First-principles data

formula, symmetry, functional, bulk modulus B0 [GPa], measured
CaF₆Ni₂, P3̄1m, r2SCAN+U, 88, -
C₇Cr₉N₂, Immm, DFT-r2SCAN, 257, -
Be₂Ir, Cmcm, r2SCAN+rVV10, 222, -
mariinskite (BeCr₂O₄), -, r2SCAN+U, 222, -
HgCd7Te8, F-43m, r2SCAN+rVV10, 43, -
InO₇SbY₂, Imma, DFT-r2SCAN, 178, -
Cu₂MgTe₂, P3̄m1, r2SCAN+rVV10, 64, -
AsBO₃, Cc, DFT-r2SCAN, 19, -
Pb4Se3S, Pm-3m, r2SCAN+rVV10, 56, -
BiCdO₆Sr₂, P2₁/c, DFT-r2SCAN, 108, -
NiO₆Pr₂Zn, P2₁/c, DFT-r2SCAN, 162, -
InPd, Pm3̄m, r2SCAN+rVV10, 142, -
CsH₃Pb, R3m, DFT-r2SCAN, 10, -
ordered Ga₀.₂Al₀.₈N, P3m1, DFT-r2SCAN, 208, -
AsGaSZn, Pmm2, DFT-r2SCAN, 74, -
Hf₅MoN₆, C2/m, DFT-r2SCAN, 284, -
TiIr2Be, Fm-3m, DFT-r2SCAN, 261, -
Fe₇Sn, Im3̄m, DFT-r2SCAN, 159, -
Ca₂HfN₄Sn, R3̄m, r2SCAN+rVV10, 174, -
Zn2SiO4, Pmn21, DFT-r2SCAN, 100, -
BBe₂LiO₄, Pc, DFT-r2SCAN, 198, -
Ag₃Au₂Fe₃, P4/mmm, DFT-r2SCAN, 131, -
2H-MoTe₂, P6₃/mmc, DFT-r2SCAN, 27, "bulk modulus = 39.41 GPa (powder, synchrotron X-ray diffraction in a diamond anvil cell)"
CaCdHf₂O₆, R3, DFT-r2SCAN, 148, -
SeSiTe₂Tl₂, P2₁/c, r2SCAN+rVV10, 22, -
CaLaY₂, R3̄m, DFT-r2SCAN, 29, -
Bi₂O₃, P4̄2₁c, DFT-PBEsol, 29, "bulk modulus = 38 GPa (powder, synchrotron X-ray diffraction in a diamond anvil cell)"
Cu₂LiSn, Fm3̄m, DFT-r2SCAN, 88, -
MgBe25Te26, P3, DFT-r2SCAN, 58, -
BaGaN₅P₂, P2₁2₁2₁, r2SCAN+rVV10, 165, -
η-NTi₄Zn₂, -, DFT-r2SCAN, 156, -
Ac₄CIIrTe, P3m1, DFT-r2SCAN, 46, -